DFT results

SnGe3 [C2/m], (001) surface, 14.3 Å film, hydrogen-capped by GGA-PBEsol → calculated electronic band gap 0.00 eV
trigonal Ge5C [P3m1] by r²SCAN → calculated electronic band gap 0.00 eV
HfO2 [P-3m1], sheet, 3 layers by HSE06@PBE → calculated electronic band gap 6.44 eV; vs observed: bulk HfO2 (amorphous): band gap = 5.7 eV (electron energy loss spectroscopy)
NiAl4 [I4/m], (110) surface, 8.6 Å film by GGA-PBEsol → calculated electronic band gap 0.00 eV
rhombohedral ZnSnBi2 (11-20) [R3m], 6.9 Å thick film by GGA-PBEsol → calculated electronic band gap 0.00 eV
cubic V6CoNi [Pm-3] by LAK → calculated electronic band gap 0.00 eV
tetragonal LaNiBN [P4/nmm] by LDA → calculated electronic band gap 0.00 eV; vs observed: band gap = 0 eV (a metal, no gap)
trigonal ordered ZnS0.5Te0.5 [P3m1] by HSE06 → calculated electronic band gap 1.29 eV; vs observed: ZnS0.5Te0.5 (alloy): band gap = 2.36 eV
orthorhombic VTaO4 (0 1 0) [Cmmm], 10.1 Å thick film by GGA-PBE → calculated electronic band gap 0.00 eV
monoclinic ordered Ga0.25Al0.75N [Cm] by GGA-PBE → calculated electronic band gap 3.57 eV; vs observed: Ga0.25Al0.75N (alloy, P63mc): band gap = 5.2 eV (film, doped, 295 K, photoluminescence)
CsCl-type RuSi (1 1 0) [Pm-3m], 8.3 Å thick film by PW91 → calculated electronic band gap 0.00 eV; vs observed: bulk RuSi (P213): band gap = 0.31 eV (activated resistivity)
ZrO2, (100) film, ~9 Å thick by GLLB-SC → calculated electronic band gap 5.86 eV
monoclinic SnPb2Mg3Se6 (0 1 0) [C2/m], 18.5 Å thick film by revTPSS → calculated electronic band gap 0.49 eV
rhombohedral ordered In0.5Al0.5P0.5As0.5 (11-20) [R3m], 6.2 Å thick film by revPBE → calculated electronic band gap 0.55 eV
orthorhombic InGa2As3 (0 1 0) [Cmc21], 3.5 Å thick film by HSE06@PBE → calculated electronic band gap 2.33 eV
Ge3H, sheet, Br substituted for the outermost H atoms by HSE06 → calculated electronic band gap 0.97 eV
trigonal Fe2Si (10-10) [P-3m1], 6.7 Å thick film by GGA-PBEsol → calculated electronic band gap 0.00 eV
rhombohedral CoAg [R-3m] by WC → calculated electronic band gap 0.00 eV
monoclinic ordered In0.5Ga0.25Al0.25As [Cm] by HSEsol → calculated electronic band gap 0.79 eV
tetragonal SrMg2Ag [P4/mmm] by AM05 → calculated electronic band gap 0.00 eV
orthorhombic perovskite BaZrS3 (1 0 0), 10.6 Å thick film by HSE06@PBE → calculated electronic band gap 2.11 eV; vs observed: bulk BaZrS3 (Pnma): band gap = 1.92 eV (single crystal, 295 K, band-to-band photoluminescence)
orthorhombic Al3AsSb2 (0 1 0) [Imm2], 19.0 Å thick film by LDA → calculated electronic band gap 0.53 eV
tetragonal ordered AlP0.4As0.6 (1 0 0) [I-4m2], 7.9 Å thick film by r2SCAN+rVV10 → calculated electronic band gap 1.45 eV
PbCdSe2 [Pmn21], (100) surface, 8.1 Å film by HSE06@PBE → calculated electronic band gap 1.82 eV